Formula & Space group & Case & observed & Theory & Remark & Result \\
\hline
Al$_{3}$Cu$_{2}$Rh & P$\bar{3}$m1, #164 & - & - & DFT (LDA) & - & formation energy -0.52 eV atom⁻¹ \\
Sr2CaB6O12 & R-3 & - & - & DFT (r2SCAN) & - & energy at which optical absorption first reaches 10 per micrometre 7.444 eV; optical reflectivity at a wavelength of 589 nm 6.212 %; n at 589 nm 1.664; extinction coefficient k at 589 nm 0.000; n at 193 nm 1.944; extinction coefficient k at 193 nm 0.033 \\
2H delafossite cuprous chromite & - & biaxial ε$_{∥}$ = +1.5%, (0001) plane & - & MACE-MPA-0 (machine-learned potential) & - & E$_{strain}$ 3.627 meV/atom; ⟨σ$_{∥}$⟩ (tension positive) 3.298 GPa \\
MoN$_{4}$Na$_{2}$Si & I$\bar{4}$, #82 & - & - & DFT (r2SCAN) & - & m$_{e}$* 1.55 m_0 \\
α-oxygen (O) & - & uniaxial strain ∥ [010]: +1% & - & r2SCAN+D3(BJ) & - & mean atomic volume 17.9 Å^3/atom \\
CdS (cadmium sulfide) & R3m, #160 & pressure: 1.5 GPa & CdS (P63mc) at ambient pressure: electron mass = 0.21 m_e (average weighted mass) & DFT-PBEsol & - & m$_{e}$* 0.12 m_0 \\
GeHf$_{2}$O$_{8}$Sn & Pmmn, #59 & - & - & DFT-PBEsol & - & mean atomic volume 11.6 Å^3/atom \\
CoPt6Sn & P4/mmm & - & - & AM05 & - & mean atomic volume 15.0 Å^3/atom \\
AlBa$_{2}$OSr & P4/mmm, #123 & - & - & BLYP & - & DOS near E$_{F}$ (about ±0.2 eV) 0.759 states/eV per atom \\
21R-silicon carbide & R3m, #160 & uniaxial ε_[1$\bar{1}$00] = -3%, ε$_{⊥}$ = 0 & - & Tersoff (force field) & - & E$_{strain}$ 14.56 meV/atom; σ$_{uniaxial}$ (tensile > 0) -15.23 GPa \\
CoFe$_{2}$Ni$_{2}$Pd$_{3}$ & R3m, #160 & pressure: 3 GPa & - & EAM (force field) & - & mean atomic volume 12.6 Å^3/atom \\
Cu$_{3}$Te$_{4}$Zn & P$\bar{4}$3m, #215 & - & - & SevenNet-l3i5 (machine-learned potential) & - & Hill shear modulus 4.86 GPa; VRH-averaged elastic modulus E 13.99 GPa; second-order elastic constant C$_{11}$ 42.92 GPa; second-order elastic constant C$_{12}$ 37.31 GPa; second-order elastic constant C$_{44}$ 7.01 GPa; ν$_{H}$ 0.441 \\
CaWO$_{4}$ (calcium tungstate) & R$\bar{3}$m, #166 & - & CaWO4 (I41/a): volume = 13.02 Å³/atom (298 K, diffraction) & PBEsol+U & - & mean atomic volume 11.1 Å^3/atom \\
NbAl3CN3 & P3m1 & - & - & DFT-PBEsol & - & formation energy -0.79 eV atom⁻¹ \\
BaPd$_{2}$Sb$_{2}$ & I4/mmm, #139 & - & - & DFT (r2SCAN) & - & formation energy -0.86 eV atom⁻¹ \\
Cs$_{2}$F$_{6}$FeRb & I4/m, #87 & alternating spin-up and spin-down (110) planes & - & DFT-PBEsol & - & mean atomic volume 19.3 Å^3/atom \\
Ag$_{2}$GeHgSeTe$_{3}$ & Aem2, #39 & Cm chemical order, 42% hetero-pairs & - & DFT (r2SCAN) & - & formation energy -0.15 eV atom⁻¹ \\
Nb$_{8}$TaZr$_{3}$ & R3m, #160 & - & - & hybrid DFT (HSE06) & - & DOS near E$_{F}$ (about ±0.4 eV) 1.294 states/eV per atom \\
Br$_{4}$Cs$_{2}$Ge & I4/mmm, #139 & - & - & DFT (r2SCAN) & - & theoretical direct band gap 1.451 eV \\
AsK$_{3}$P$_{2}$ & C2/c, #15 & uniaxial strain ∥ [100]: +0.8% & - & optPBE-vdW & - & E$_{strain}$ -0.024 meV/atom; σ$_{uniaxial}$ (tensile > 0) -0.004 GPa \\
Sr2MnReO6 & Fm-3m & at 8 GPa & - & AM05 & doubtful & DOS near E$_{F}$ (about ±0.2 eV) 0.335 states/eV per atom; spin polarization near the Fermi level -7.73 %; largest local spin magnetic moment μ$_{spin}$ 2.425 Bohr magnetons \\
Hf$_{2}$NbO$_{8}$Ti & C222, #21 & - & - & DFT (LDA) & - & DOS near E$_{F}$ (about ±0.4 eV) 0.541 states/eV per atom; spin polarization near the Fermi level 27.68 %; largest local spin magnetic moment μ$_{spin}$ 0.367 Bohr magnetons \\
AlNbO$_{6}$Sn$_{2}$ & Amm2, #38 & - & - & HSE06@PBE & - & theoretical direct band gap 2.856 eV \\
AlSiZr$_{6}$ & P$\bar{6}$m2, #187 & - & - & DFT (r2SCAN) & - & DOS near E$_{F}$ (about ±0.2 eV) 0.594 states/eV per atom \\